{"formula": "LuMo5", "sg": "P4/mmm", "case": "-0.5% uniaxial strain along [100]", "xc": "PBEsol", "density of states within about 0.2 eV of the Fermi level [states/eV per atom]": 0.743, "energy relative to the unstrained cell [meV/atom]": 0.406, "uniaxial stress, positive in tension [GPa]": -1.508}
{"formula": "rhombohedral ordered Mg₀.₅Zn₀.₅Se", "sg": "R3̄m", "case": "biaxially strained by -1.2% in the (101̄0) plane", "xc": "HSE06", "computed band gap [eV]": 1.16}
{"formula": "rhombohedral CaHPZn", "sg": "R3̄m", "xc": "rev-vdW-DF2", "volume [Å³/atom]": 16.7}
{"formula": "tetragonal LuRu₂Si₂Y", "sg": "P4mm", "xc": "optB86b-vdW", "energy of formation [eV/atom]": -0.79}
{"formula": "trigonal Ca₂F₆Mg", "sg": "P3̄1m", "case": "uniaxially strained by +3% along [0001]", "xc": "PBEsol", "energy relative to the unstrained cell [meV/atom]": 1.858, "uniaxial stress, positive in tension [GPa]": 1.502}
{"formula": "rhombohedral Ag₃SSe₃Ta", "sg": "R3m", "case": "biaxially strained by -1.5% in the (0001) plane", "xc": "PBEsol", "lowest optical phonon at the zone centre (negative if imaginary) [cm⁻¹]": 40.97, "mean electronic relative permittivity": 5.678, "long-wavelength refractive index (mean over directions)": 2.383, "birefringence (extraordinary less ordinary index)": 0.059}
{"formula": "trigonal Al₂Hf₃Mo", "sg": "P3̄m1", "xc": "PBEsol", "shear modulus (Hill average) [GPa]": 62.41, "Young's modulus (Hill average) [GPa]": 163.3, "elastic constant C11 [GPa]": 249.3, "elastic constant C12 [GPa]": 106.5, "elastic constant C13 [GPa]": 75.41, "elastic constant C33 [GPa]": 263.2}
{"formula": "tetragonal Ga₂PoS₄", "sg": "I4/m", "xc": "r2SCAN+rVV10", "volume [Å³/atom]": 23.7}
{"formula": "monoclinic S₃Sb₂", "sg": "P2₁/c", "observed": "S3Sb2 (Pnma): volume = 24.37 Å³/atom (diffraction)", "xc": "r2SCAN+D3(BJ)", "volume [Å³/atom]": 26.1}
{"formula": "MgCdTe2", "sg": "Cm", "xc": "PBEsol", "energy of formation [eV/atom]": -0.60}
{"formula": "Rh5Au", "sg": "P4/mmm", "xc": "PBEsol", "energy of formation [eV/atom]": 0.07}
{"formula": "orthorhombic F₂HNa₃", "sg": "Immm", "case": "uniaxially strained by -0.8% along [001]", "xc": "r2SCAN", "lattice constant a [Å]": 3.298, "lattice constant b [Å]": 4.647, "lattice constant c [Å]": 9.790, "density [g/cm³]": 2.390, "mean distance to the nearest neighbour [Å]": 2.303, "shortest distance from H to its first shell of neighbours [Å]": 2.324}